First-principles data

When unstrained Ag3PS4 (Pmn21) is measured, the volume is 21.32 Å³/atom (diffraction). We ran PBEsol on Ag3PS4 (Pmn21) (+3.6% biaxial strain in the (001) plane) and found that its atomic volume is 21.1 Å^3/atom. When MgLiAs (Pnma) is calculated with PBE, the computed minimum direct energy gap is 1.358 eV. When unstrained MgSe (zinc blende, F-43m) is measured, the band gap is 4.05 eV (300 K). We ran HSE06@PBE on rock-salt MgSe (Fm-3m) (+1.5% uniaxial strain along [110], other dimensions held) and found that its computed energy gap is 2.53 eV. As measured, WO3 (P6/mmm) has a volume of 14.99 Å³/atom (diffraction). When hexagonal WO3 (P6/mmm) is calculated with PET-OMAD-S (machine-learned potential), the atomic volume is 15.0 Å^3/atom. When Al7N2P3As2 (Cm) is calculated with PBEsol, the density is 3.123 g cm⁻³, the mean nearest-neighbour distance is 2.172 Å, the a-axis lattice constant is 12.16 Å, the lattice parameter b is 3.689 Å, the cell length c is 10.93 Å and the β angle of the conventional unit cell is 94.08 deg. Measurements on RuSrO3 (Pnma) find a shear modulus of 60.1 GPa (sound velocities), a Young's modulus of 161 GPa (sound velocities) and a Poisson's ratio of 0.343 (polycrystal, 97% dense, ultrasonic pulse-echo). We ran CHGNet 0.3.0 (machine-learned potential) on cubic RuSrO3 and found that its GH is 44.34 GPa, its Young's modulus E in the Hill approximation is 121.5 GPa, its second-order elastic constant C11 is 224.2 GPa, its second-order elastic constant C12 is 121.3 GPa, its second-order elastic constant C44 is 40.16 GPa and its Poisson's ratio νH in the Hill approximation is 0.370. When Sn3S5Se (Cm) (+0.75% shear strain between [100] and [010]) is calculated with PET-OMat-S+D3(BJ) (machine-learned potential), the strain energy is 0.077 meV atom⁻¹ and the τ is 0.130 GPa. When WVO5 (Pmn21) (+1.2% biaxial strain in the (001) plane) is calculated with PBEsol, the magnetic moment is 0.12 μB/atom.